{"formula": "Sc12Co6Pb", "sg": "Im-3", "xc": "r2SCAN", "ρ_calc [g/cm3]": 5.02, "energy relative to competing phases [meV/atom]": 37, "atomisation energy per atom [eV/atom]": 4.43, "density of states at the Fermi level [per eV per atom]": 0.38}
{"formula": "PtCu2Au5", "sg": "P4/mmm", "case": "(112) surface", "xc": "r2SCAN", "electron work function [eV]": 5.2}
{"formula": "Ge3Se2S", "sg": "P3m1", "xc": "HSE06 with spin-orbit coupling", "offset of the lowest direct bandgap above the fundamental bandgap (HSE06 hybrid functional with spin–orbit interaction) [eV]": 0.13, "Eg(HSE06) − Eg(HSE06+SOC) [eV]": 0.07}
{"formula": "Sr₂PbSnTe₄", "sg": "No. 166", "xc": "r2SCAN+rVV10", "ρ_calc [g/cm3]": 5.94, "energy relative to competing phases [meV/atom]": 44, "atomisation energy per atom [eV/atom]": 3.73}
{"formula": "Nb4O5", "sg": "I4/m", "xc": "r2SCAN0", "volume per atom [Å^3/atom]": 11, "lab value": "Nb4O5 (P42/nmc): volume 11.83 Å³/atom (diffraction)"}
{"formula": "Zn₄PSeSCl", "sg": "No. 82", "xc": "HSE06", "calculated energy gap [eV]": 2.7}
{"formula": "LaRu₂SiN", "sg": "No. 63", "xc": "r2SCAN", "compression modulus [GPa]": 188}
{"formula": "AgZn₂AlTe₄", "sg": "No. 121", "case": "(001) facet", "xc": "r2SCAN", "E_surf [J m⁻²]": 0.4}
{"formula": "Re₇MnB₁₆", "sg": "No. 51", "case": "(001) facet", "xc": "PET-MAD, on structures that it relaxed and DFT didn't", "remark": "on (001), next to B and Mn", "activation energy for CO* dissociation (ML potential energies and geometries) [eV]": 2.10, "MLIP transition-state energy for CO dissociation on MLIP-relaxed structures [eV]": -0.58, "dissociative adsorption energy of CO with fragments on neighboring sites, relaxed and evaluated with a machine-learned potential [eV]": -0.97}
{"formula": "MoSiO5", "sg": "P212121", "case": "(201) surface", "xc": "r2SCAN+U+rVV10", "E_surf [J m⁻²]": 0.9}
{"formula": "Y₄AlN₃", "sg": "No. 194", "xc": "r2SCAN", "formation energy from the elements [eV/atom]": -1.5}
{"formula": "NaZr2Mo2Ge2O", "sg": "P4/nmm", "xc": "a learned potential, on a structure that the potential relaxed and DFT didn't", "equilibrium volume V0 from ML force field relaxation only (no DFT relaxation) [Å^3/atom]": 17.11, "formation energy from a machine-learning potential on its own relaxed structure without DFT relaxation [eV/atom]": -0.971, "MLP-predicted formation energy with respect to competing phases for a structure relaxed by the MLP only, without DFT [meV/atom]": 166}